Computed values

1. IrRuNi<sub>2</sub>Cu<sub>4</sub>Al<sub>8</sub> (space group Immm, #71): PBE D(E) averaged from about 0.4 eV below to about 0.4 eV above E<sub>F</sub> 0.367 states/eV per atom, enthalpy of mixing ΔH<sub>mix</sub> from the Cmmm end members RuNiCu<sub>2</sub>Al<sub>4</sub> and IrNiCu<sub>2</sub>Al<sub>4</sub> 0.182 meV/atom
2. AlB2-type MnB2 (space group P6/mmm): PBE D(E) averaged from about 0.4 eV below to about 0.4 eV above E<sub>F</sub> 0.252 states/eV per atom, largest single-site spin moment (m<sub>max</sub>) 2.346 Bohr magnetons; vs observed: ordered moment 2.6 μB (powder, for Mn, neutron diffraction)
3. TaW<sub>3</sub>S<sub>4</sub>Se<sub>4</sub> (space group P3m1, #156), neutral V<sub>S</sub> (site 3 of 4), 36-atom cell: PBE+D3(BJ) D(E) averaged from about 0.4 eV below to about 0.4 eV above E<sub>F</sub> 0.210 states/eV per atom
4. ordered TiGe<sub>0.25</sub>Si<sub>1.75</sub> (space group C2, #5), Hf<sub>Ti</sub> (next to 10 Si), 25% Hf: MS2 D(E) averaged from about 0.4 eV below to about 0.4 eV above E<sub>F</sub> 0.339 states/eV per atom
5. KCu<sub>4</sub>Se<sub>3</sub> (space group P4/mmm, #123), Hf<sub>K</sub>, 1 in 4: optB88-vdW D(E) averaged from about 0.4 eV below to about 0.4 eV above E<sub>F</sub> 0.257 states/eV per atom
6. YCBr, N<sub>C</sub> in a sheet, 12.5% N: LDA D(E) averaged from about 0.4 eV below to about 0.4 eV above E<sub>F</sub> 0.221 states/eV per atom
7. Au<sub>3</sub>Ag<sub>3</sub>Sn<sub>2</sub> (space group P-6m2, #187): LDA (remark: doubtful) D(E) averaged from about 0.4 eV below to about 0.4 eV above E<sub>F</sub> 0.279 states/eV per atom
8. C15 HfFe<sub>2</sub> (space group Fd-3m, #227), neutral V<sub>Hf</sub>, 24-atom cell: PBE D(E) averaged from about 0.4 eV below to about 0.4 eV above E<sub>F</sub> 0.890 states/eV per atom, spin polarisation of the electronic states near the Fermi level -1.99 %, total spin magnetic moment of the cell 24.43 Bohr magnetons, largest single-site spin moment (m<sub>max</sub>) 1.967 Bohr magnetons
9. ordered W<sub>0.75</sub>Mo<sub>0.25</sub>B<sub>2</sub> (space group P3m1, #156), neutral V<sub>B</sub> (site 8 of 8), 48-atom cell: PBEsol D(E) averaged from about 0.4 eV below to about 0.4 eV above E<sub>F</sub> 0.281 states/eV per atom
10. NiB (space group Cmcm, #63): r²SCAN D(E) averaged from about 0.4 eV below to about 0.4 eV above E<sub>F</sub> 0.305 states/eV per atom
11. Ti<sub>3</sub>CrN<sub>4</sub> (space group P4/mmm, #123): r²SCAN D(E) averaged from about 0.4 eV below to about 0.4 eV above E<sub>F</sub> 0.416 states/eV per atom, largest single-site spin moment (m<sub>max</sub>) 2.673 Bohr magnetons
12. Co<sub>3</sub>Ni<sub>2</sub>Si<sub>10</sub> (space group C2/m, #12), Al<sub>Si</sub> (site 5 of 5), 1 in 30: PBEsol D(E) averaged from about 0.4 eV below to about 0.4 eV above E<sub>F</sub> 0.227 states/eV per atom
13. ordered Ta<sub>0.5</sub>Nb<sub>0.5</sub>P (space group Cm, #8), Ge<sub>P</sub> (site 1 of 6), 16.7% Ge: PBE+SOC (remark: doubtful) D(E) averaged from about 0.4 eV below to about 0.4 eV above E<sub>F</sub> 0.356 states/eV per atom
14. HfW<sub>2</sub>NbO<sub>8</sub> (space group P2/m, #10): WC D(E) averaged from about 0.4 eV below to about 0.4 eV above E<sub>F</sub> 0.442 states/eV per atom
15. pyrite-type PdAs<sub>2</sub>, neutral O<sub>i</sub>, 24-atom cell: LDA D(E) averaged from about 0.4 eV below to about 0.4 eV above E<sub>F</sub> 0.253 states/eV per atom
16. Co<sub>2</sub>Ag (space group P-3m1, #164), Au<sub>Co</sub>, 5.56% Au: AM05 D(E) averaged from about 0.4 eV below to about 0.4 eV above E<sub>F</sub> 0.922 states/eV per atom, spin polarisation of the electronic states near the Fermi level -64.02 %, total spin magnetic moment of the cell 29.07 Bohr magnetons, largest single-site spin moment (m<sub>max</sub>) 1.745 Bohr magnetons
17. ordered Hf<sub>0.25</sub>Zr<sub>0.5</sub>Ti<sub>0.25</sub>Si<sub>0.75</sub>Ge<sub>0.25</sub> (space group Pm, #6): LDA D(E) averaged from about 0.4 eV below to about 0.4 eV above E<sub>F</sub> 0.355 states/eV per atom
18. PdPb<sub>2</sub> (space group I4/mcm, #140), Cu<sub>Pd</sub>, 1 in 8: r²SCAN D(E) averaged from about 0.4 eV below to about 0.4 eV above E<sub>F</sub> 0.442 states/eV per atom
19. TiPdGe (space group P-62m, #189): LDA D(E) averaged from about 0.4 eV below to about 0.4 eV above E<sub>F</sub> 0.634 states/eV per atom
20. HfTi7Si8 (space group Fmmm): PBEsol D(E) averaged from about 0.4 eV below to about 0.4 eV above E<sub>F</sub> 0.599 states/eV per atom
21. CaGaN (space group P4/nmm, #129), Zn<sub>Ga</sub>, 25% Zn: PBEsol D(E) averaged from about 0.4 eV below to about 0.4 eV above E<sub>F</sub> 0.165 states/eV per atom
22. α-ZrSi (space group Pnma, #62), Al<sub>Si</sub>, under -1.6% of biaxial strain in the (001) plane, 12.5% Al: revPBE D(E) averaged from about 0.4 eV below to about 0.4 eV above E<sub>F</sub> 0.325 states/eV per atom
23. Fe<sub>3</sub>O<sub>4</sub> (space group I4<sub>1</sub>/amd, #141): RPBE (remark: not the ground state) D(E) averaged from about 0.4 eV below to about 0.4 eV above E<sub>F</sub> 0.885 states/eV per atom, spin polarisation of the electronic states near the Fermi level -37.37 %, largest single-site spin moment (m<sub>max</sub>) 3.842 Bohr magnetons; vs observed: Fe3O4 (Fd-3m): ordered moment 3.82 μB (for Fe, A site, polarized neutron diffraction)
24. Be2TaVB2 (space group P-6m2), Mo substituting for V, 1 in 4: PBEsol D(E) averaged from about 0.4 eV below to about 0.4 eV above E<sub>F</sub> 0.182 states/eV per atom